A15 Nb$_{3}$Ga, $\mathrm{Al_{Ga}}$ defect, 25% Al substitution by r²SCAN -> density of states within about 0.4 eV of the Fermi level 1.193 states/eV per atom
orthorhombic Ta$_{2}$O$_{5}$ (Pbam, orthorhombic), $\mathrm{Zr_{Ta}}$ defect, 1-in-8 replacement by PET-OMat-S+D3(BJ) (machine-learned potential) -> substitution energy 0.6 eV
monoclinic ordered AlP$_{0.5}$Sb$_{0.5}$ (Cm, monoclinic) by PBE -> shear modulus (Hill average) 35.68 GPa, Young's modulus (Hill average) 89.64 GPa
CuPN2 (I-42d), (110) surface, 7.7 Å film by r²SCAN -> mean distance to the nearest neighbour 1.707 Å, distance between the film's outermost nuclei 7.384 Å, shortest distance between two atoms 1.548 Å
trigonal ZnCd$_{2}$Se$_{2}$Te (P3m1, trigonal), (11$\bar{2}$0) surface, t$_{film}$ = 6.6 Å by r²SCAN -> mean distance to the nearest neighbour 2.542 Å, distance between the film's outermost nuclei 4.670 Å, shortest distance between two atoms 2.379 Å
Hg3SSeBr2 (C2) by MACE-MPA-0 (machine-learned potential) -> bulk modulus 25 GPa
spinel Sc$_{2}$MnSe$_{4}$, $\mathrm{V_{Sc}}$[0] defect, supercell of 28 atoms by PBE -> mean outward shift of the defect site's first shell of neighbours 0.073 Å, largest shift of a host atom 0.115 Å
orthorhombic ordered Ga$_{0.4}$Al$_{0.6}$Sb (Imm2, orthorhombic), (100) surface, t$_{film}$ = 6.5 Å by r²SCAN -> computed smallest direct gap 0.452 eV
NiO (I4/mmm), under +2.4% of biaxial strain in the (001) plane by vdW-DF (remark: not the ground state) -> density of states within about 0.4 eV of the Fermi level 0.505 states/eV per atom, spin polarisation near the Fermi level -14.81 %, largest spin moment on one atom 1.515 μB [experiment: unstrained NiO (rocksalt (cubic), antiferromagnetic, Fm-3m): ordered moment = 1.77 μB (for Ni)]
hexagonal FeNiP (P$\bar{6}$2m, hexagonal), $\mathrm{As_{P}}$ defect (next to 3 Fe and 6 Ni), 11.1% As substitution by PBEsol -> lattice constant a 5.724 Å, lattice constant c 3.394 Å, mean distance from the doped site to its 9 nearest neighbours 2.314 Å, change in volume per atom 1.543 %
SrCaTiSnO6 (I-4) by PBEsol -> volume 12 Å³/atom
WMoGeSi3 (Amm2), (010) surface, 4.6 Å film by PBEsol -> surface energy 2.2 J/m2